Calculated properties

tetragonal Pd2NiIn (P4/mmm, tetragonal) was studied in HSE06, where its atomic volume equals 15.3 Å^3/atom. Within HSE12s, cubic Ti3Sn (Pm-3m, cubic) (+1.6% biaxial strain in the (001) plane) is found to have an atomic volume of 18.0 Å^3/atom. Within MACE-MPA-0 (machine-learned potential), monoclinic Cd5Be3S7Te (Cm, monoclinic) (-1% uniaxial strain along [010]) is found to have an atomic volume of 22.0 Å^3/atom. tetragonal PdCu4 (P4_2/m, tetragonal) (+2.4% biaxial strain in the (001) plane) was studied in r2SCAN, where its atomic volume equals 12.4 Å^3/atom. Experimentally, unstrained PdCu4 (P42/m) has a volume of 12.44 Å³/atom (diffraction). Within r2SCAN+rVV10, HgCN2 (P21/c) (at 2 GPa) is found to have an atomic volume of 14.4 Å^3/atom. In experiments on HgCN2 (P21/c) at ambient pressure, the volume is 15.25 Å³/atom (diffraction). rhombohedral Mg3PtPd8 (R-3m, rhombohedral) was studied in PBEsol, where its atomic volume equals 16.7 Å^3/atom. Within PBEsol, trigonal MnIr3Al2 (P-3m1, trigonal) (at 5 GPa) is found to have an atomic volume of 13.2 Å^3/atom. Within r2SCAN, tetragonal Ta2Cr3 (I4/mmm, tetragonal) is found to have an atomic volume of 14.0 Å^3/atom. trigonal K2RuF6 (P-3m1, trigonal) was studied in SevenNet-l3i5 (machine-learned potential), where its atomic volume equals 15.6 Å^3/atom. C15Bi2O15W3 (P-1) (at 1 GPa) was studied in rVV10 (remark: doubtful: the cell isn't fully relaxed), where its atomic volume equals 16.0 Å^3/atom. When C15Bi2O15W3 (P-1) at ambient pressure is measured, the volume is 17.61 Å³/atom (diffraction). Within rev-vdW-DF2, orthorhombic GeS (Amm2, orthorhombic) is found to have an atomic volume of 21.3 Å^3/atom. In the lab, GeS (Pnma) shows a volume of 20.54 Å³/atom (diffraction). Within SOGGA, orthorhombic LaNiO3 (Imma, orthorhombic) is found to have an atomic volume of 10.8 Å^3/atom. In the lab, LaNiO3 (R-3c) shows a volume of 11.25 Å³/atom (diffraction).